First-principles data

tetragonal WOCl$_{4}$ [I4], -0.5% biaxial strain in the (001) plane; HSEsol; computed lowest direct band-gap energy E$_{dir}$ 2.937 eV
CdSiGeO5 [C2/c]; r²SCAN+D3(BJ); mean clamped-ion dielectric constant 3.652; orientationally averaged refractive index in the long-wavelength limit 1.911
B1 CdO; HISS (remark: without LO-TO splitting); highest optical phonon frequency at Γ 259 1/cm [experiment: highest zone-centre phonon = 262 cm⁻¹ (rocksalt, infrared measurements)]
monoclinic AlS [C2/m]; r²SCAN+D3(BJ); computed bandgap energy 1.7 eV
cubic Y$_{6}$LuScO$_{2}$ [Fm$\bar{3}$m]; HSEsol; DOS within ~0.2 eV of E$_{F}$ 1.063 states/eV per atom
ZnO, +2.4% biaxial strain in the (10-10) plane; GGA-PBEsol; mean atomic volume 12 Å³/atom [experiment: unstrained ZnO (P63mc): volume = 11.90 Å³/atom (298 K, diffraction)]
tetragonal AgCd$_{2}$AlSe$_{4}$ [I$\bar{4}$2m]; PET-MAD-S 1.6 (machine-learned potential) (remark: without LO-TO splitting); highest optical phonon frequency at Γ 342 1/cm
orthorhombic CaAg$_{3}$Si$_{2}$ [Cmmm], on the lattice of CaAg3Ga2; HSE; DOS within ~0.2 eV of E$_{F}$ 0.276 states/eV per atom
cubic TaNiSi [F$\bar{4}$3m], +2% biaxial strain in the (001) plane; HISS; DOS within ~0.2 eV of E$_{F}$ 0.454 states/eV per atom; average Fermi velocity 5.556 10⁵ m/s; energy relative to the unstrained structure 10.21 meV per atom; mean in-plane stress (negative in compression) 5.854 GPa
NiAs-type BaO [P63/mmc], -1.2% uniaxial strain along [1-100]; PET-OMat-S (machine-learned potential) (remark: without LO-TO splitting); highest optical phonon frequency at Γ 412 1/cm [experiment: unstrained BaO (Fm-3m): highest zone-centre phonon = 146 cm⁻¹ (infrared TO mode)]
orthorhombic Cu$_{2}$SiSe$_{3}$ [Imm2], at 1 GPa; optB88-vdW; DOS within ~0.2 eV of E$_{F}$ 0.119 states/eV per atom
VZrCN [P4/nmm]; HSE; DOS within ~0.2 eV of E$_{F}$ 0.305 states/eV per atom
triclinic BaCu$_{2}$SnS$_{3}$Se [P1]; GGA-PBEsol; mean atomic volume 24 Å³/atom
orthorhombic HfSnO$_{4}$ [Cmmm], -1.5% biaxial strain in the (001) plane; r²SCAN; lattice parameter a 6.667 Å; b 6.717 Å; lattice parameter c 3.231 Å; mass density 8.291 g/cm3; average distance from each atom to its closest neighbor 2.046 Å; smallest first-neighbour distance of tin 2.038 Å
trigonal Hf$_{3}$TiSe$_{5}$Te$_{3}$ [P3m1]; HISS; computed bandgap energy 0.0 eV
monoclinic Pb$_{2}$CdSn$_{3}$S$_{6}$ [C2/m]; HSE; computed bandgap energy 0.9 eV
rhombohedral Al$_{7}$P$_{3}$As$_{2}$Sb$_{2}$ [R3m]; HSE; computed lowest direct band-gap energy E$_{dir}$ 1.278 eV
SrLaSi4 [I-4m2]; PET-MAD-S 1.6 (machine-learned potential); modulus of rigidity (Hill average) 38.92 GPa; VRH Young's modulus 96.15 GPa; second-order elastic constant C$_{11}$ 91.82 GPa; second-order elastic constant C$_{12}$ 34.73 GPa; second-order elastic constant C$_{13}$ 39.94 GPa; second-order elastic constant C$_{33}$ 145.2 GPa
Ca2Zn4Si3Ge [Amm2]; r²SCAN; E$_{form}$ -0.3 eV per atom
tetragonal KCd$_{2}$InSe$_{4}$ [I$\bar{4}$2m], +2% biaxial strain in the (001) plane; DSH; computed lowest direct band-gap energy E$_{dir}$ 1.766 eV
rhombohedral Sc$_{2}$ZnAl$_{3}$ [R$\bar{3}$m], -0.75% biaxial strain in the (0001) plane; PET-OMat-S (machine-learned potential) (remark: without LO-TO splitting); highest optical phonon frequency at Γ 449 1/cm
triclinic NaMgBO$_{3}$ [P$\bar{1}$]; SevenNet-0 (machine-learned potential); lowest zone-center optical phonon frequency (negative if imaginary) 117.7 1/cm
rhombohedral Pb$_{2}$Zn$_{2}$SSe$_{3}$ [R3m], on the lattice of Hg2Zn2SSe3; MACE-MPA-0 (machine-learned potential) (remark: without LO-TO splitting); highest optical phonon frequency at Γ 251 1/cm
orthorhombic Mg$_{2}$ZrO$_{4}$ [Pbam], on the lattice of Mg2TiO4; SCAN0; computed bandgap energy 6.5 eV